Computed values

crystal & space group & case & theory & remark & result & measured \\
\hline
tetragonal Zn2Co3V & P4/mmm & - & HSEsol & - & average volume per atom 11.1 A^3/atom & - \\
cubic PtMoNb6 & Pm-3 & - & SG4 & - & enthalpy of formation -0.22 eV atom⁻¹ & - \\
tetragonal CoZn2MnSe4 & P-42m & +1.5% uniaxial strain along [001] & TM & - & maximum atom-resolved spin moment 4.141 μ_B & - \\
tetragonal AlRhRuTa & I-4m2 & - & DFT (PBEsol) & - & Debye temperature from elastic constants 401.6 K & - \\
rhombohedral Hg4CdSe2Te3 & R3m & - & AM05 & - & theoretical band gap 0.00 eV & - \\
tetragonal lithium peroxide & P42/mmc & on the lattice of AgO & DFT (PBEsol) & - & mean nearest-neighbour (NN) spacing 2.117 Å; avg. NN distance at the Li site (4 neighbors) 2.117 Å & - \\
monoclinic CdLiKS2 & P2/c & - & DFT (PBEsol) & - & lowest Γ-point phonon frequency excluding acoustic modes (imaginary reported as negative) -139.6 cm-1; mean high-frequency relative permittivity 4.267; orientationally averaged refractive index in the long-wavelength limit 2.066 & - \\
cubic perovskite rubidium calcium hydride & - & - & GW (G₀W₀@HSE06) & - & theoretical band gap 6.36 eV & - \\
orthorhombic Zn3Pd3ScMg5 & Imm2 & - & r2SCAN+SOC & - & density of electronic states g(E) within roughly 0.4 eV on either side of the Fermi level 0.375 states/eV per atom & - \\
trigonal Bi6Ga5In & P3m1 & - & DFT (PBEsol) & - & enthalpy of formation 0.06 eV atom⁻¹ & - \\
SrMnGe & P4/nmm & - & DFT (PBEsol) & - & unit-cell edge length a 3.971 Å; c 9.037 Å; D_calc 5.014 g cm⁻³; mean nearest-neighbour (NN) spacing 2.663 Å; distance from germanium to the closest atom in its first coordination shell 2.420 Å; longest Ge bond length in the first coordination shell 2.420 Å & a = 4.398, c = 7.518 Å (diffraction) \\
tetragonal Ir3Si & I4/mcm & - & DFT (PBEsol) & - & elastic modulus C33 551.7 GPa; elastic modulus C44 102.1 GPa; polycrystalline Poisson's ratio ν (Hill average) 0.332; isotropic aggregate VP 5.229 km s⁻¹; polycrystalline transverse sound velocity 2.624 km s⁻¹; Debye temperature from elastic constants 366.9 K & - \\
Pt3S2Se2Te2 & P3m1 & - & r2SCAN+D3(BJ) & - & density of electronic states g(E) within roughly 0.2 eV on either side of the Fermi level 0.349 states/eV per atom & - \\
orthorhombic CdHgSe2 & Pmc21 & - & DFT (PBEsol) & - & average volume per atom 28.5 A^3/atom & - \\
MgHfSiO5 & Cc & - & r2SCAN meta-GGA & - & average volume per atom 12.2 A^3/atom & - \\
tetragonal Rh3Ti5 & P4/mmm & - & vdW-DF2 & - & average volume per atom 16.2 A^3/atom & - \\
ZnHfS2O & Cc & - & PBEsol+U & - & average volume per atom 16.7 A^3/atom & - \\
rhombohedral FeFrF6 & R-3m & - & B3LYP & - & theoretical band gap 4.15 eV & - \\
Cu2In & I4/mmm & - & MACE-MPA-0 (machine-learned potential) & - & enthalpy of formation 0.04 eV atom⁻¹ & Cu2In (η, P63/mmc): formation enthalpy -24 kJ/mol \\
monoclinic Ga3P2As & C2/m & - & r2SCAN-L & doubtful: it includes the strain energy of another functional's geometry & enthalpy of formation -0.32 eV atom⁻¹ & - \\
Na2SrSiO4 & I-42m & - & HISS & - & average volume per atom 12.9 A^3/atom & - \\
B3N2P & Imm2 & - & DFT (PBEsol) & - & longest P bond length in the first coordination shell 1.915 Å & - \\
ramsdellite-type titanium dioxide & - & - & MACE-MPA-0+D3(BJ) (machine-learned potential) & - & average volume per atom 11.2 A^3/atom & volume 11.43 Å³/atom (diffraction) \\
tetragonal CdZn2MgCa & I-4m2 & - & PET-MAD-S 1.6 (machine-learned potential) & - & average volume per atom 21.6 A^3/atom & - \\